crystal & space group & system & method & remark & result & expt. \\
\hline
Mg₄HfN₄ & P-1, No. 2 & neutral V_N defect & r2SCAN meta-GGA & unsure & change in net spin moment caused by a single vacancy 0.00 μ_B & - \\
Sc₈MgC₅ & C2/m, No. 12 & - & r2SCAN meta-GGA & - & area-averaged γ of the equilibrium crystal shape (ECS) 1.195 J/m2; fractional area of the dominant set of symmetry-equivalent faces on the Wulff polyhedron 58 %; flatness of the crystal's equilibrium form 1.06; degree of elongation of the equilibrium particle shape 1.09; equilibrium crystal shape (ECS) sphericity Ψ 0.85; formation energy E_f of 5 nm NPs -0.407 eV atom⁻¹ & - \\
CaGe(BO3)2 & R-3 & - & r2SCAN meta-GGA & - & magnetic moment per atom 0.00 μ_B/atom & - \\
Fe3Ir8 & C2/m & (103) surface & r2SCAN meta-GGA & - & E_vac − EF 4.69 eV & - \\
Cu15Si4 & I-43d & - & r2SCAN meta-GGA & - & crystallographic density Dx 7.97 g/cm³; decomposition energy (negative if stable) 2 meV atom⁻¹; energy of cohesion 4.14 eV atom⁻¹; DOS(EF) 0.20 per eV per atom & density 7.78 g/cm³ (cubic) \\
Na3HoI6 & C2 & - & HSE06 hybrid DFT & 4f levels left out & calculated electronic band gap 4.34 eV & - \\
Mg₃₂Nb₁₅AsO₇₂ & P3, No. 143 & - & r2SCAN meta-GGA & - & E_form -2.95 eV atom⁻¹ & - \\
V₉Fe₃Ga₄ & Pm, No. 6 & - & r2SCAN meta-GGA & the magnetic order is undecided & maximum local magnetic moment 2.14 μ_B; magnetic polarization J 0.07 T; abs((N_↑ − N_↓)/(N_↑ + N_↓)) at EF 31 % & - \\
RuIr₇ (110) surface & Fm-3m, No. 225 & - & r2SCAN meta-GGA & - & E_vac − EF 5.06 eV & - \\
PuInBi₂ & P4/mmm, No. 123 & - & r2SCAN meta-GGA & - & bulk modulus B0 53 GPa & - \\
ScInS₃ & Cmc2₁, No. 36 & - & HSE06 hybrid DFT & - & V/N 25.2 A^3/atom & - \\
Ba₃In₂O₆ & I4/mmm, No. 139 & - & an optimally tuned hybrid (PBE-based) & - & tuned short-range exact-exchange mixing parameter 22.9 %; spread of the Wannier function used for tuning 1.49 Å² & - \\
LaCoO3 & Pnma & - & r2SCAN meta-GGA & - & V/N 11.0 A^3/atom & LaCoO3 (Pm-3m): volume 11.15 Å³/atom (diffraction) \\
Sr₂HgSe₃ & Cc, No. 9 & - & DD-r2SCANH with spin-orbit coupling & - & calculated electronic band gap 1.97 eV & - \\
Sc₆Pt₅Ag (123) surface & Immm, No. 71 & - & r2SCAN meta-GGA & - & γ_surf 1.26 J/m2 & - \\
FeNiPt2 & P4/mmm & - & r2SCAN meta-GGA & - & V/N 13.5 A^3/atom & - \\
Ag₂SiSe₃ & P2₁/c, No. 14 & - & a fit to the RPA's screening (on r2SCAN's bands) & - & inverse screening length 1.22 Å⁻¹ & - \\
BaSrNiWO₆ & F-43m, No. 216 & - & r2SCAN+U (on a learned potential's structures, which DFT didn't relax again where its forces were small, with any size correction from that potential's own relaxations) & here with no correction for the supercell's size & diffusion barrier of interstitial copper along the most favourable path 0.83 eV & - \\
AlSb & F-43m & (110) surface, against: water & band alignment in G0W0 (on r2SCAN's bands) & - & E_vac − E_VBM at the G0W0 level 5.70 eV; G0W0 driving force for photocatalytic hydrogen evolution at pH 7 0.31 eV; E(O2/H2O) − E_VBM (G0W0, pH 7) 0.45 eV; limiting overpotential available for splitting neutral water at the most stable facet from one-shot GW 0.31 eV & ionisation energy 5.15 eV (single crystal, (110) face, photoelectric threshold) \\
C40 tantalum disilicide (11-21) surface & - & - & r2SCAN meta-GGA & - & F adsorption energy (r2SCAN) -2.114 eV & - \\
Ti4GeN3 & P63/mmc & - & r2SCAN meta-GGA & - & magnetic moment per atom 0.00 μ_B/atom & - \\
orthorhombic palladium disulfide & - & scheme: MBD-FI, parts: layers & HSE06 without dispersion (on r2SCAN+rVV10's structures) & - & HSE06 interlayer binding energy without van der Waals correction -2.3 meV/Å^2 & - \\
Y₃TaO₇ & C222₁, No. 20 & - & HSE06 hybrid DFT & - & magnetic moment per atom 0.00 μ_B/atom & - \\
CuCd2InS4 & I-4 & (103) surface & r2SCAN+rVV10 & - & γ_surf 0.72 J/m2 & - \\